Computed values

We ran DFT-r2SCAN on orthorhombic Cd5Hg2S6Se (Imm2) (-2% [100] uniaxial strain) (remark: without LO-TO splitting) and found that its top zone-centre optical mode is 292 cm⁻¹.
We ran mBEEF on tetragonal SrSnN2 (I-42d) and found that its mean atomic volume is 17.4 Å³/atom.
When VSn2S3Se3 (R3) (+1.2% biaxial strain in the (0001) plane) is calculated with rVV10 (remark: without LO-TO splitting), the top zone-centre optical mode is 344 cm⁻¹.
We ran DFT (LDA) on monoclinic Zn3PI3 (Pm) and found that its mean atomic volume is 27.6 Å³/atom.
When Ti8Fe2ZnCd (I4/mmm) is calculated with DFT-r2SCAN, the lattice parameter along the a axis is 4.179 angstrom, the cell length c is 21.45 angstrom, the calculated density is 5.960 g/cm3, the average nearest-neighbor distance ⟨dNN⟩ is 2.698 angstrom, the shortest bond length from Fe to its first coordination sphere is 2.553 angstrom and the distance from Fe to its farthest first-shell neighbor is 2.555 angstrom.
When cubic Pt7Ni (Fm-3m) (biaxial ε∥ = +1%, (001) plane) is calculated with DFT (LDA) (remark: doubtful), the magnetic moment is 0.19 μ_B/atom.
Experimentally, MgZnO2 (alloy, P63mc) has a band gap of 4.5 eV (film). When tetragonal MgZnO2 (P4/mmm) (+1.5% [110] uniaxial strain) is calculated with DFT-HSE06, the computed minimum direct energy gap is 4.442 eV.
We ran DFT-r2SCAN on orthorhombic V3Pd6Zn2Cd (Cmmm) and found that its computed bandgap energy is 0.00 eV.
In the lab, BaCd2As2 (P-3m1) at ambient pressure shows a = 4.513, c = 7.674 Å. We ran DFT-r2SCAN on CaAl2Si2-type BaCd2As2 (at 2 GPa) and found that its lattice parameter along the a axis is 4.499 angstrom, its cell length c is 7.633 angstrom, its calculated density is 6.355 g/cm3, its average nearest-neighbor distance ⟨dNN⟩ is 2.836 angstrom, its shortest bond length from As to its first coordination sphere is 2.726 angstrom and its distance from As to its farthest first-shell neighbor is 2.807 angstrom.
We ran DFT-r2SCAN on tetragonal MgBePb2As4 (I-4) (remark: without LO-TO splitting) and found that its top zone-centre optical mode is 486 cm⁻¹.
We ran SevenNet-l3i5 (machine-learned potential) on cubic Mg3GaC (Pm-3m) (remark: without LO-TO splitting) and found that its top zone-centre optical mode is 567 cm⁻¹.
In the lab, Cd2ZnSe3 (alloy, P63mc) shows a band gap of 1.99 eV (295 K, photoluminescence). When orthorhombic Cd2ZnSe3 (Imm2) is calculated with DFT-HSE06, the computed bandgap energy is 1.70 eV.